First-principles data

Calculations on PtZn$_{2}$Ga$_{8}$ in No. 12 with DFT (r2SCAN) yield a ħω_p (intraband, unscreened) of 5.58 eV, a minimum principal-axis bare plasma energy ħω_p,min of 4.40 eV, a ħω of the lowest plasmon of 14.06 eV, a −Re(ε)/Im(ε) at a wavelength of 633 nm of 0.42, a solar energy absorption of an opaque layer of 28 % and a daylight transmission at 10 nm thickness of 13 %.
Calculations on CaAg$_{2}$Ge in No. 36 with DFT (r2SCAN) yield a Bader volume averaged over Ca sites of 14.1 Å³, a Bader volume averaged over Ag sites of 22.5 Å³ and a Bader volume averaged over Ge sites of 23.5 Å³.
With r²SCAN+U shifted to the HSE06 gap, we obtain for Mn2Ti3W(PO4)6 in R3 a refractive index for 589 nm light polarised normal to the c axis of 1.85 and a n (E ∥ c, λ = 589 nm) of 1.60.
With DFT (r2SCAN), we obtain for W$_{4}$Ni$_{2}$C in No. 227 an ε′(633 nm) of 5.1 and an ε$_{2}$ at 633 nm of 29.
With DFT (r2SCAN), we obtain for Na$_{2}$Np$_{2}$HfS$_{6}$ in No. 12 a μ_0M_s of 0.34 T.
With DFT (r2SCAN), we obtain for silicon dioxide (SiO$_{2}$) in No. 82 an energy above hull (E$_{hull}$) of 12 meV per atom, a cohesive energy per atom of 6.46 eV per atom and a ρ$_{calc}$ of 2.09 g/cm^3. In the lab, SiO2 (amorphous, fused quartz fiber) shows a density of 2.2 g/cm³. In the lab, SiO2 (quartz, P3121) shows a cohesive energy of 1851 kJ/mol (0 K).
With DFT (r2SCAN), we obtain for Sr2CeCu2Se5 in C2/m a Bader volume averaged over Sr sites of 19.6 Å³, a Bader volume averaged over Ce sites of 19.2 Å³, a Bader volume averaged over Cu sites of 14.4 Å³ and a Bader volume averaged over Se sites of 32.0 Å³.
With DFT (r2SCAN), we obtain for CuAl in No. 191 an enthalpy of formation of -0.2 eV per atom. Experiment gives CuAl (C2/m) a formation enthalpy of -0.212 eV/atom (298 K).
With DFT (r2SCAN), we obtain for Ti$_{2}$Rh$_{2}$Sn in No. 127 a G of 61.3 GPa, a tensile modulus of 164 GPa, a Poisson's ratio of 0.34, a ρ$_{calc}$ of 8.56 g/cm^3, a bulk modulus under hydrostatic loading of 171 GPa and an elastic anisotropy (universal index) of 0.38.
Calculations on ScPSe$_{2}$S$_{2}$ in No. 2 with r²SCAN+rVV10 yield an elastic constant C$_{24}$ of -0.6 GPa, an elastic constant C$_{25}$ of -0.2 GPa, an elastic constant C$_{26}$ of 2.2 GPa, an elastic constant C$_{34}$ of 4.6 GPa, an elastic constant C$_{35}$ of -0.2 GPa and an elastic constant C$_{36}$ of 0.4 GPa.
Calculations on C$_{12}$H$_{16}$Cu$_{2}$N$_{8}$ in No. 43 with r²SCAN+SOC yield a spin splitting of the valence band of 2 meV and a SOC-induced conduction-band spin splitting of 0.00 meV.
Calculations on α-B2O3 in P3121 with DFT (r2SCAN) yield an EFG V$_{zz}$ (B) of 2.64 ×10²¹ V/m², a quadrupole asymmetry parameter for boron of 0.08, a magnitude of C$_{Q}$(B) of 2.59 MHz and a highest B NQR frequency of 1.30 MHz.
Calculations on PdCu$_{14}$Ge in No. 38 with DFT (r2SCAN) yield a Cu–Cu nearest-neighbor distance of 2.50 Å and a first-neighbor distance r(Pd–Ge) of 2.54 Å.
With hybrid DFT (HSE06), we obtain for Cs$_{3}$Ce$_{2}$YS$_{6}$ in No. 12 a computed lowest direct bandgap of 2.81 eV.
With DFT (r2SCAN), we obtain for B2 PdCu in Pm-3m an enthalpy of formation of -0.1 eV per atom. Experimentally, it has a formation enthalpy of -25.3 kJ/mol.
Calculations on La$_{8}$InAl$_{2}$ in No. 71 with DFT (r2SCAN) yield a volume per atom of 32 Å^3/atom.
Calculations on RbGaBP$_{2}$O$_{8}$(OH) in No. 14 with DFT (r2SCAN) yield an enthalpy of formation of -2.3 eV per atom.
Calculations on FrSbF$_{6}$ in No. 148 with DFT (r2SCAN) yield a volume per atom of 19 Å^3/atom.
Calculations on Y$_{4}$Mg$_{7}$Ge$_{6}$ in No. 12 with DFT (r2SCAN) yield a magnetic moment of 0.0 μ_B/atom.
Calculations on Mn$_{6}$AlGe in No. 123 with DFT (r2SCAN) yield an ε′(633 nm) of 0.88 and an ε$_{2}$ at 633 nm of 19.
Calculations on Zr2Rh2Ge in C2/c with DFT (r2SCAN) yield an EFG V$_{zz}$ (Zr) of -5.14 ×10²¹ V/m², a quadrupole asymmetry parameter for zirconium of 0.91, a magnitude of C$_{Q}$(Zr) of 21.9 MHz, a highest Zr NQR frequency of 5.87 MHz, an EFG V$_{zz}$ (Rh) of 9.84 ×10²¹ V/m² and a quadrupole asymmetry parameter for rhodium of 0.88.
With r²SCAN+rVV10, we obtain for AgBiO$_{2}$ in No. 11 a volume per atom of 17 Å^3/atom.
Calculations on CaCr$_{2}$As$_{2}$ in No. 139 with DFT (r2SCAN) yield an interband imaginary permittivity ε″ at 3 eV of 11 and an interband imaginary permittivity ε″ at 5 eV of 11.
With r²SCAN+rVV10, we obtain for KCdScCl$_{6}$ in No. 163 a volume per atom of 28 Å^3/atom.